DFT results

PET-MAD-S 1.6 (machine-learned potential) predicts that Al4SbAs3 (P-43m) has a volume per atom of 24.5 Å³/atom.

DFT (PBE) predicts that cubic perovskite BiAlO3 (Pm-3m) (at 2.5 GPa) has a volume per atom of 10.8 Å³/atom.

DFT (PBE) predicts that HfGe (Fm-3m) has a volume per atom of 20.1 Å³/atom.

DFT (PBE) gives TiSi3O8 (R3m) a formation enthalpy of -2.70 eV/atom.

DFT (PBEsol) predicts that Sc5InN6 (P-3m1) (remark: doubtful: the gap is so narrow that the bands may be inverted) has a directionally averaged hole effective mass (harmonic mean) of 0.377 m_0.

HSE06 hybrid DFT gives rutile TiO2 (P42/mnm) (+1% uniaxial strain along [001]) a computed minimum direct band gap of 3.370 eV. Measurements on unstrained TiO2 (rutile, P42/mnm) find a smallest direct gap of 3.2 eV.

DFT (PBEsol) predicts that Ca2HfMnBi4 (P-4m2) (+0.75% (001) biaxial strain) has a DOS within ~0.2 eV of EF of 0.519 states/eV per atom, a spin polarization near EF of -56.17 %, a maximum site-projected spin moment of 3.416 Bohr magnetons, a strain energy of 0.867 meV/atom and a ⟨σ∥⟩ (tension positive) of 0.661 GPa.

r2SCAN meta-GGA predicts that a two-dimensional structure of SnPtS4 (uniaxially strained by +1% along a shortest lattice vector) has a lattice parameter a of 3.643 Å, a b lattice parameter of 6.216 Å, a mean NN distance of 2.427 Å, a geometric thickness (center to center of the outermost atoms) of 2.790 Å, a distance from platinum to the closest atom in its first coordination shell of 2.398 Å and a longest Pt–X distance (X = first-shell neighbor) of 2.408 Å.

HSEsol predicts that InBNP (P3m1) has a computed electronic band gap of 0.65 eV.

MACE-MPA-0 (machine-learned potential) gives NaLiTa2Se6 (R3) a volume per atom of 24.0 Å³/atom.

PET-OMat-S (machine-learned potential) gives TiCu3Al8 (C222) a minimum optical phonon frequency ω_min at the Γ point (imaginary modes negative) of -73.63 cm-1.

DFT-LDA gives α-cristobalite SiO2 (P41212) a volume per atom of 11.9 Å³/atom. In experiments on it, the volume is 14.27 Å³/atom (diffraction).

WC gives SiTeO4 (Cmmm) a computed minimum direct band gap of 0.930 eV.

DFT (PBE) gives W2S3Se (P3m1) (+2% uniaxial strain along [11-20]) a directionally averaged hole effective mass (harmonic mean) of 0.637 m_0.

DFT (PBE) gives half-Heusler HfPtSn a low-frequency dielectric constant of 20.7.

DFT (PBE) predicts that marcasite FeTe2 has a bulk modulus B of 92 GPa.

HSE06 hybrid DFT gives GeSe (P63mc) a computed minimum direct band gap of 1.707 eV. In the lab, GeSe (orthorhombic layered, Pnma) shows a smallest direct gap of 1.21 eV (300 K, photoreflectance).

DFT (PBEsol) gives Al6P5As (P3m1) (at a pressure of 2 GPa) a volume per atom of 20.4 Å³/atom.

PET-OMat-S (machine-learned potential) gives TiSiC2 (P3m1) a formation enthalpy of -0.11 eV/atom.

DFT (PBE) predicts that NiAs2 (Pa-3) (on the lattice of PtAs2) has a bulk modulus B of 56 GPa.

DFT (PBEsol) gives B4 ZnO a C33 of 217.1 GPa and a C44 of 35.98 GPa. In experiments on ZnO (P63mc), the C33 is 210.9 GPa (single crystal, 300 K) and the C44 is 42.5 GPa (hexagonal, single crystal, 293 K).

PET-OMat-S (machine-learned potential) predicts that Mn2Fe2PtNi5 (P4mm) has a formation enthalpy of -0.05 eV/atom.

DFT (PBE) gives TiSiN2O (Cc) (remark: doubtful) an effective mass of electrons of 3.12 m_0.

SCAN gives Nb2Se3 (P2_1/m) a DOS within ~0.2 eV of EF of 0.445 states/eV per atom.

DFT (PBE) gives AgCuCl2 (P3m1) (+3.6% biaxial strain parallel to (0001), zero out-of-plane strain) (remark: doubtful: the gap is so narrow that the bands may be inverted) an effective mass of electrons of 0.21 m_0.

DFT-LDA predicts that CaSrSn2O6 (P4/mmm) (on the lattice of CaSrTi2O6) has a computed electronic band gap of 3.46 eV.

HSE03 predicts that InGaPAs (Pmm2) has a computed minimum direct band gap of 0.984 eV.

DFT (PBEsol) predicts that TaVO5 (P2_1/m) (under +2.25% shear between [100] and [010]) has a directionally averaged hole effective mass (harmonic mean) of 2.536 m_0, a strain energy of 0.945 meV/atom and a shearing stress of 1.099 GPa.

DFT (PBE) gives Ba2ZnOsO6 (Fm-3m) a density of 7.599 g cm⁻³, a mean NN distance of 2.156 Å, a lattice parameter a of 8.180 Å and an average Zn-site bond length (6 nearest neighbors) of 2.143 Å. In experiments on it, a = 8.098 Å (double perovskite).

r2SCAN meta-GGA predicts that Ti2MoPtSi4 (Pm) (+1% (001) biaxial strain) has a volume per atom of 14.7 Å³/atom.

DFT-LDA gives In3AlPAs3 (R3m) (+0.75% (0001) biaxial strain) a computed electronic band gap of 0.26 eV.

GFN1-xTB (tight binding) gives 3R-MoSSe (R3m) (+2% uniaxial strain along [11-20], other dimensions held) (remark: doubtful) an effective mass of electrons of 0.88 m_0.